{"formula": "BaSrRu2O6", "sg": "Fm-3m", "xc": "GGA-PBEsol", "DOS near E_F (about ±0.2 eV) [states/eV per atom]": 0.564, "spin polarization around the Fermi energy [%]": 8.45, "maximum site-projected spin moment [μB]": 1.000}
{"formula": "GaSi2VO8", "sg": "I-4m2", "xc": "LDA", "m_h* (harmonic average over directions) [mₑ]": 1.676}
{"formula": "ordered Hg0.5Zn0.5Te", "sg": "P3m1", "xc": "r2SCANh", "calculated VBM–CBM gap [eV]": 0.95}
{"formula": "YIn3N4", "sg": "Cmmm", "case": "ε_biax = +1.5% in the (100) plane", "xc": "MACE-MPA-0 (machine-learned potential)", "strain-induced change in total energy [meV per atom]": 5.804, "average of the two in-plane principal stresses (tension taken as positive) [GPa]": 4.538}
{"formula": "LiAgClBr", "sg": "P4/mmm", "case": "(100)-plane biaxial strain: +2.4%, cell clamped out of plane", "xc": "MACE-MPA-0 (machine-learned potential)", "strain-induced change in total energy [meV per atom]": 5.383, "average of the two in-plane principal stresses (tension taken as positive) [GPa]": 1.541}
{"formula": "CoZnTe2", "sg": "R3m", "case": "-3% uniaxial strain along [1-100]", "xc": "GGA-PBE", "net magnetic moment μ [μB/atom]": 0.47}
{"formula": "TlCl (thallium(I) chloride)", "sg": "Fm-3m", "xc": "PBE+SOC", "volume [Å^3/atom]": 34.5, "measured": "TlCl (Pm-3m): volume 29.68 Å³/atom (diffraction)"}
{"formula": "AgBiSe2", "sg": "P4/mmm", "xc": "LDA", "formation energy from the elements [eV per atom]": -0.11, "measured": "AgBiSe2 (P-3m1): formation enthalpy -0.244 eV/atom (298 K, EMF)"}
{"formula": "ordered Sn0.5Ge0.5S", "sg": "P4/mmm", "xc": "GGA-PBE", "lowest zone-center optical phonon frequency (negative if imaginary) [cm-1]": -168.7}
{"formula": "SnSi5C3Ge3", "sg": "P3m1", "case": "[0001] axis strained uniaxially by +0.5%", "xc": "PET-MAD-S 1.6 (machine-learned potential)", "strain-induced change in total energy [meV per atom]": 0.293, "uniaxial stress (tension positive) [GPa]": 1.173}
{"formula": "ordered Ge0.125Si0.875C", "sg": "Pm", "xc": "GGA-PBE", "m_h* (harmonic average over directions) [mₑ]": 0.655}
{"formula": "InGaScAs3", "sg": "P3m1", "xc": "SevenNet-0 (machine-learned potential)", "remark": "without LO-TO splitting", "highest optical phonon frequency at Γ [cm-1]": 256}